First-principles data

crystal; space group; system; lab value; functional; remark; result
hcp cobalt; P63/mmc; -; ordered moment 1.71 μB (powder, for Co); PBEsol+SOC; -; "density of states within about 0.2 eV of the Fermi level 0.867 states/eV per atom; largest spin moment on one atom 1.583 μB; largest orbital moment on one atom, in size 0.067 μB"
TaS2; R-3m; -; -; rVV10+SOC; -; density of states within about 0.2 eV of the Fermi level 0.568 states/eV per atom
La3Zn2Sn; P4/mmm; -; -; r2SCAN meta-GGA; -; "density of states within about 0.2 eV of the Fermi level 0.856 states/eV per atom; Drude plasma energy (mean over directions) 3.542 eV; Drude plasma energy (in the basal plane) 3.731 eV; Drude plasma energy (along c) 3.129 eV; resistivity times mean free path, ρλ (mean over directions) 17.91 10⁻¹⁶ Ω m²; resistivity times mean free path, ρλ (in the basal plane) 16.41 10⁻¹⁶ Ω m²"
AuSnIn2; Pm; at the lattice parameters of AuAgIn2; -; r2SCAN meta-GGA; -; "density of states within about 0.2 eV of the Fermi level 0.338 states/eV per atom; mean Fermi velocity 10.92 10⁵ m/s; Drude plasma energy (mean over directions) 8.461 eV; resistivity times mean free path, ρλ (mean over directions) 8.768 10⁻¹⁶ Ω m²"
B2 zirconium cobalt; -; -; -; rev-vdW-DF2+SOC; not the ground state; "density of states within about 0.2 eV of the Fermi level 1.230 states/eV per atom; largest spin moment on one atom 0.626 μB; largest orbital moment on one atom, in size 0.037 μB"
Hf5Se; C2/m; -; -; DFT-LDA; -; density of states within about 0.2 eV of the Fermi level 1.097 states/eV per atom
Ti3S4Se2; Cm; -; -; optB88-vdW; -; density of states within about 0.2 eV of the Fermi level 0.215 states/eV per atom
Mg2ScNi3; P4/mmm; -; -; HSE06 hybrid DFT; -; density of states within about 0.2 eV of the Fermi level 0.300 states/eV per atom
Ba4PtP; P2/m; (010) plane strained biaxially by -1%; -; rMGGAC; -; density of states within about 0.2 eV of the Fermi level 0.612 states/eV per atom
PtNi2Co3; P4/mmm; -; -; HSE06 hybrid DFT; doubtful: it relaxed to a cell whose proportions differ from the given one's by over 8%; "density of states within about 0.2 eV of the Fermi level 0.353 states/eV per atom; spin polarisation near the Fermi level -35.21 %; largest spin moment on one atom 2.384 μB"
BSi2Bi; I-42d; -; -; MS2; -; density of states within about 0.2 eV of the Fermi level 0.109 states/eV per atom
D022 VNi3; -; +1.6% [001] uniaxial strain, lateral dimensions fixed; -; r2SCAN meta-GGA; -; "density of states within about 0.2 eV of the Fermi level 0.645 states/eV per atom; mean Fermi velocity 2.854 10⁵ m/s; energy relative to the unstrained cell 3.015 meV/atom; uniaxial stress, positive in tension 5.293 GPa"
InCuAsO4; I-4; -; -; PBEsol+U; -; density of states within about 0.2 eV of the Fermi level 0.251 states/eV per atom
HgGaBr; P3m1; at the lattice parameters of HgGaCl; -; TM; -; density of states within about 0.2 eV of the Fermi level 0.042 states/eV per atom
Ba4CuZn; P4/mmm; -; -; r2SCAN meta-GGA; -; density of states within about 0.2 eV of the Fermi level 1.093 states/eV per atom
HfZrMn4; F-43m; -; -; DFT (PBEsol); -; "density of states within about 0.2 eV of the Fermi level 1.074 states/eV per atom; spin polarisation near the Fermi level 36.75 %; largest spin moment on one atom 0.776 μB"
TiV2SiC4; P3m1; -; -; mBEEF; -; density of states within about 0.2 eV of the Fermi level 0.446 states/eV per atom
CuSn2; C2/m; -; -; LDA (VWN); -; density of states within about 0.2 eV of the Fermi level 0.367 states/eV per atom
Ag3Al5; P4mm; -; -; HSE06 hybrid DFT; -; density of states within about 0.2 eV of the Fermi level 0.243 states/eV per atom
TaPt2S3Se3; P3m1; under uniaxial strain of -1.6% in the [1-100] direction; -; rMS-RPBEl; -; density of states within about 0.2 eV of the Fermi level 0.228 states/eV per atom
ScZr3C; Pm-3m; -; -; SOGGA11; -; density of states within about 0.2 eV of the Fermi level 1.083 states/eV per atom
La6Al2O; Fm-3m; -; -; HSE03; -; "density of states within about 0.2 eV of the Fermi level 0.713 states/eV per atom; shear modulus (Hill average) 26.98 GPa; Young's modulus (Hill average) 67.32 GPa; elastic constant C11 82.37 GPa; elastic constant C12 25.49 GPa; elastic constant C44 26.05 GPa"
MgTiCu4; F-43m; at the lattice parameters of MgHfCu4; -; DFT (PBEsol); -; density of states within about 0.2 eV of the Fermi level 0.595 states/eV per atom
AuInAg2; P4/mmm; -; -; r2SCAN meta-GGA; -; density of states within about 0.2 eV of the Fermi level 0.258 states/eV per atom